Computed values

Q: What does r²SCAN+D3(BJ) give for NdAuPb in P63/mmc?
A: The calculated E$_g$ is 0.00 eV.

Q: What does SevenNet-0 (machine-learned potential) give for AgInPCl in P-6m2?
A: The min. optical phonon freq. at Γ (imag. as negative) is -46.10 1/cm.

Task: estimate the DFT (PBEsol) result for PbZnSSe in P3m1, no. 156 (uniaxial strain ε = +3% along [0001]).
Answer: calculated E$_g$ 0.46 eV

Q: What does PBE+D3(BJ) give for TiMoSe2Te2 in P3m1?
A: The enthalpy of formation is -0.61 eV per atom.

Task: estimate the DFT (PBE) result for Pb2WReO6 in Fm-3m.
Answer: total magnetic moment per atom 0.08 Bohr magnetons per atom

Task: estimate the MACE-MPA-0 (machine-learned potential) result for Pd$_3$Ni$_5$Si$_8$ in Pm, no. 6 ((010) in-plane biaxial strain of +1.5%).
Answer: E$_{strain}$ 2.713 meV per atom and mean in-plane normal stress in the tension-positive convention 2.237 GPa

Q: What does HSE06@PBE give for t-HfO$_2$ (+2% equibiaxial strain in (001), other strain components zero)?
A: The calculated E$_g$^dir is 6.366 eV.
Measurements on unstrained HfO2 (monoclinic, P21/c) find a smallest direct gap of 5.61 eV (powder, 300 K, diffuse reflectance).

Task: estimate the HSE06@PBE result for CdHgZnS3 in Imm2.
Answer: calculated E$_g$ 1.73 eV

Q: What does PET-OMAD-S (machine-learned potential) give for MgCdZn2S4 in P3m1?
A: The elastic stiffness coefficient c$_{44}$ is 19.76 GPa.

Task: estimate the SevenNet-l3i5 (machine-learned potential) result for Zn4InAlO7 in P63/mmc.
Answer: min. optical phonon freq. at Γ (imag. as negative) 26.52 1/cm

Q: What does B3PW91 give for LiInSe2 in P-4m2?
A: The calculated E$_g$ is 2.43 eV.
As measured, LiInSe2 (Pna21) has a band gap of 2.85 eV.

Q: What does SCAN give for TiTaRu$_2$ in P4/mmm, no. 123?
A: The calculated E$_g$ is 0.00 eV.

Task: estimate the DFT-LDA result for CsAsF$_6$ in R$\bar{3}$, no. 148.
Answer: atomic volume 14.8 Å^3/atom

Q: What does PBE+SOC give for Li$_2$AsPS$_6$ in Cm, no. 8 ((100) in-plane biaxial strain of +3%) (remark: doubtful)?
A: The harmonic mean of the directional hole effective masses is 1.145 m_0.

Q: What does vdW-DF-cx give for WNbAlN$_3$ in P$\bar{6}$2m, no. 189 (remark: doubtful: it includes the strain energy of another functional's geometry)?
A: The relative energy E$_{rel}$ (reference: P$\bar{6}$ ordering) is -8.956 meV per atom.

Q: What does DFT (PBEsol) give for cubic perovskite CsPbF$_3$ (uniaxial strain ε = +1.5% along [001])?
A: The density ρ is 5.890 g/cm³, the mean NN distance is 2.603 Å, the minimum first-shell coordination distance d$_{min}$ of Pb is 2.396 Å, the longest Pb–X distance (X = first-shell neighbor) is 2.438 Å and the average lateral strain is -0.262 %.
Experiment gives unstrained CsPbF3 (Pm-3m) a density of 6 g/cm³.